Calculated properties

barium strontium silver selenide BaSr<sub>3</sub>Ag<sub>4</sub>Se<sub>6</sub> (No. 8) / DFT (PBEsol) / formation enthalpy: -1.19 eV per atom
Ge2MnSe4 (R-3m), at 1 GPa / HSE12s / theoretical bandgap: 0.00 eV
Al1 In1 P1 Sb1 (No. 25), at p = 6 GPa / HSE03 / theoretical lowest direct band-gap energy E<sub>dir</sub>: 0.879 eV
Mo1 Nb1 S3 Se1 (No. 156) / HSE06+D3(BJ) / lowest optical-branch frequency at the BZ center (negative for an imaginary mode): 34.38 cm-1
1T-manganese diselenide, ε<sub>biax</sub> = +0.75% in the (0001) plane / r2SCAN meta-GGA / density of states N(E) averaged over approximately E<sub>F</sub> ± 0.2 eV: 0.282 states/eV per atom / avg. Fermi velocity v<sub>F</sub>: 4.597 10⁵ m/s / spin polarisation near the Fermi level: 79.00 % / highest spin moment of any atom: 3.459 μB [experimental value: unstrained MnSe2 (cubic, Pa-3): ordered moment 5 μB (for Mn, 4.2 K)]
indium oxide (No. 60), uniaxial ε_[010] = +1.5%, ε<sub>⊥</sub> = 0 / GW (G0W0 from PBE) / theoretical lowest direct band-gap energy E<sub>dir</sub>: 1.707 eV [experimental value: unstrained In2O3 (cubic, Ia-3): band gap 2.8 eV (direct)]
potassium nitrate (No. 160) / MACE-MPA-0 (machine-learned potential) / atomic volume: 16.7 Å³/atom [experimental value: volume 15.92 Å³/atom (diffraction)]
ilmenite-type sodium niobate (No. 148) / r2SCAN meta-GGA (remark: without LO-TO splitting) / highest phonon wavenumber at q = 0 (without LO–TO splitting): 794 cm-1
magnesium zinc telluride MgZn<sub>3</sub>Te<sub>4</sub> (No. 38) / DFT (PBEsol) / atomic volume: 29.2 Å³/atom
Ru<sub>2</sub>PdAl<sub>3</sub> intermetallic (No. 65) / DFT (PBEsol) / lowest optical-branch frequency at the BZ center (negative for an imaginary mode): 128.5 cm-1 / e-ph coupling constant: 0.102 / electronic mean free path at T = 300 K: 36.40 nm
Zr<sub>3</sub>Rh<sub>2</sub>In<sub>3</sub> intermetallic (No. 189) / WC (remark: doubtful: it includes the strain energy of another functional's geometry) / formation enthalpy: -0.63 eV per atom
Y2OS2 (Ibam) / mBEEF / atomic volume: 19.6 Å³/atom [experimental value: Y2OS2 (P21/c): volume 19.20 Å³/atom (293 K, diffraction)]